TlBiS2 (R-3m) (at 2 GPa) was studied in DFT-r2SCAN, where its T$_{m}$ equals 1202 K. When TlBiS2 (R-3m) at ambient pressure is measured, the melting point is 740 °C.
Within DFT-r2SCAN, lithium manganese(III) oxide (LiMnO$_{2}$) (Pmmn) (+1.5% equibiaxial strain in (010)) is found to have a mean atomic volume of 9 Å^3/atom. In the lab, unstrained LiMnO2 (Pmmn) shows a volume of 9.23 Å³/atom (diffraction).
Within DFT-PBE, Mg$_{3}$B$_{2}$Se$_{6}$ (Pnnm) is found to have a CBM effective mass of 0.63 mₑ.
Within DFT (LDA), MgPbO2 (P4mm) (on the lattice of MgSnO2) is found to have a calculated E$_{g}$ (direct) of 1.695 eV.
Within DFT (LDA), ScIr6AsP3 (P-6) is found to have a N(E) within ~0.4 eV of E$_{F}$ of 0.432 states/eV per atom.
La$_{4}$NiGa$_{12}$ (Im$\bar{3}$m) was studied in DFT-PBE, where its a-axis lattice constant equals 8.911 Å.
Within LAK, a sheet of GeSSe (+2% biaxial strain in its plane) (remark: doubtful) is found to have an ionization potential (IP) of 6.7 eV.
A free-standing 2D crystal of SnMoS$_{2}$Se$_{2}$ was studied in optB86b-vdW, where its electron work function equals 5.9 eV.